First-principles data

| Compound | Space group | System | Method | Remark | Result | lab value |
|---|---|---|---|---|---|---|
| CuSO₄ | - | freestanding sheet | HSE06 | doubtful | calculated largest spacing between adjacent energy levels near the Fermi level 3.510 eV | - |
| K2AuAgO4 | Amm2 | - | PBEsol+D3(BJ) | - | calculated largest spacing between adjacent energy levels near the Fermi level 0.740 eV; calculated occupied-unoccupied gap 0.740 eV | - |
| M-type GdTaO₄ | - | Re_Ta center, 1 out of 4 | HSE06 | doubtful | calculated largest spacing between adjacent energy levels near the Fermi level 2.335 eV | - |
| ZnIn₂SiO₆ | R3̄, no. 148 | - | HSE06 | - | calculated largest spacing between adjacent energy levels near the Fermi level 3.431 eV; calculated occupied-unoccupied gap 3.431 eV | - |
| reidite (ZrSiO₄) | I4₁/a, no. 88 | Fe_Si center, 1 out of 8 | PBEsol | - | calculated largest spacing between adjacent energy levels near the Fermi level 1.254 eV; calculated occupied-unoccupied gap 0.883 eV | undoped ZrSiO4 (I41/amd): band gap = 7.1 eV (estimate from synchrotron-excited luminescence spectra) |
| Ag6TaNbTe8 | P-4m2 | Pb substituting for Ag (site 1 of 3), 1 in 12 | DSH | doubtful: the k-mesh, or the interpolation on it, may be too coarse | calculated largest spacing between adjacent energy levels near the Fermi level 0.890 eV; calculated occupied-unoccupied gap 0.890 eV | - |
| HfZr₂Pt₄Sb₄ | I4̄2m, no. 121 | Vac_Zr⁰ center, 33 atoms/cell | HSE06 | - | calculated largest spacing between adjacent energy levels near the Fermi level 0.618 eV; calculated occupied-unoccupied gap 0.000 eV | - |
| MoO₂ | R3m, no. 160 | Se_O center (site 1 of 2), 1 out of 24 | r2SCAN+D3(BJ) | - | calculated largest spacing between adjacent energy levels near the Fermi level 0.764 eV; calculated occupied-unoccupied gap 0.764 eV | - |
| K₂SnTeO₆ | R3, no. 146 | Vac_K⁰ center (site 2 of 2), 40 atoms/cell | HSE06 | - | calculated largest spacing between adjacent energy levels near the Fermi level 4.049 eV; calculated occupied-unoccupied gap 0.000 eV; net spin magnetisation per cell 1 μB; max. atomic spin moment ms 0.113 μB | - |
| LaTlSeTe | R3m | S substituting for Te, 7.69% S | HSE06 | - | calculated largest spacing between adjacent energy levels near the Fermi level 1.944 eV; calculated occupied-unoccupied gap 1.944 eV | - |
| Sn₂Si₄C₅Ge | P2, no. 3 | Siᵢ⁰ center, 24 atoms/cell | HSE06 | - | calculated largest spacing between adjacent energy levels near the Fermi level 0.488 eV; calculated occupied-unoccupied gap 0.488 eV | - |
| Cs₂PtCl₂Br₂ | Pmm2, no. 25 | Vac_Cl⁰ center, 28 atoms/cell | HSE06 | - | calculated largest spacing between adjacent energy levels near the Fermi level 2.195 eV; calculated occupied-unoccupied gap 2.195 eV; net spin magnetisation per cell 1 μB; max. atomic spin moment ms 0.552 μB | - |